Simulation summary

PET-OMAD-S (machine-learned potential) predicts that Ag2GaAlS4 in I-4 has a formation energy of -0.64 eV per atom.
optB88-vdW gives rocksalt niobium carbide in #225 a formation energy of -0.67 eV per atom. As measured, NbC (Fm-3m) has a formation enthalpy of -138.9 kJ/mol (298 K).
DFT (LDA) predicts that Al₃As₂P in #156 has a formation energy of -0.51 eV per atom.
PET-OMAD-S (machine-learned potential) predicts that ZnCdSSe in #156 has a formation energy of -0.64 eV per atom.
DFT-r2SCAN gives Co₂Mn₂N in #65 (remark: doubtful: it includes the strain energy of another functional's geometry) a formation energy of -0.21 eV per atom.
DFT-PBE predicts that InSc₄N₅ in #12 (remark: doubtful: it includes the strain energy of another functional's geometry) has a formation energy of -1.43 eV per atom.
SevenNet-l3i5 (machine-learned potential) gives cubic zinc sulfide a formation energy of -0.82 eV per atom. Experimentally, it has a formation enthalpy of -206 kJ/mol (298 K, thermochemical tables).
DFT-PBE predicts that RuTiSi₂ in #123 has a formation energy of -0.43 eV per atom.
DFT-PBEsol gives Co₄NbTi in #216 a formation energy of -0.27 eV per atom.
DFT (LDA) gives Al₂GaIn₄P₇ in #160 (remark: doubtful: it includes the strain energy of another functional's geometry) a formation energy of -0.32 eV per atom.
PET-OMat-S (machine-learned potential) predicts that NiPtRu₂ in #156 has a formation energy of 0.03 eV per atom.
PBE+D3 predicts that BiHgO₂ in #11 (remark: doubtful: it includes the strain energy of another functional's geometry) has a formation energy of -0.81 eV per atom.